Calculated properties

- CuYGe (P63mc): r2SCAN (remark: doubtful) formation energy -0.78 eV/atom
- Ca2Cu2AsSb (P-6m2), -2.4% biaxial strain in the (10-10) plane: PBEsol volume 20.3 Å³/atom
- anatase-type tin dioxide (I4_1/amd): PBEsol+D3(BJ) (remark: doubtful: it includes the strain energy of another functional's geometry) energy relative to the Cc structure -444.7 meV/atom
- HfV3P2 (I4mm): PET-OMAD-S (machine-learned potential) volume 13.6 Å³/atom
- Sr6SeTe3S2 (C2): HSE06 calculated band gap 2.49 eV
- ScGaAl2N4 (Cmmm), +0.75% uniaxial strain along [100]: r2SCAN energy relative to the unstrained cell 0.646 meV/atom, uniaxial stress, positive in tension 2.919 GPa
- Rb3AsO4 (P63): LDA calculated band gap 2.39 eV
- Cu2InGaTe4 (I-4): PBEsol lowest optical phonon at the zone centre (negative if imaginary) 51.15 cm⁻¹, mean lattice thermal conductivity at 300 K 8.770 W/(m K), lattice thermal conductivity across the c axis at 300 K 8.926 W/(m K), lattice thermal conductivity along the c axis at 300 K 8.458 W/(m K), mean lattice thermal conductivity at 300 K with a single isotope of each element 8.915 W/(m K)
- KSnH (Ama2): BLYP formation energy -0.28 eV/atom
- Eu2PdPtGe6 (Amm2): r2SCAN lowest optical phonon at the zone centre (negative if imaginary) 69.20 cm⁻¹
- SrNiGe2 (R-3m): BEEF-vdW formation energy -0.48 eV/atom
- Ta2AgF12 (P-1): HSE06+D3(BJ) volume 15.0 Å³/atom [lab value: volume 14.84 Å³/atom (diffraction)]
- KLaTe2 (R-3m): HSEsol calculated band gap 2.15 eV
- Rh5Cu (P4/mmm): WC density of states within about 0.2 eV of the Fermi level 1.333 states/eV per atom
- V6RhSi (Pm-3): r2SCAN density 6.928 g/cm³, mean distance to the nearest neighbour 2.413 Å, lattice constant a 4.713 Å, mean distance from the Si site to its 12 nearest neighbours 2.631 Å
- TlHF2 (R-3m), -0.5% uniaxial deformation along [0001]: HSE06 calculated smallest direct gap 5.600 eV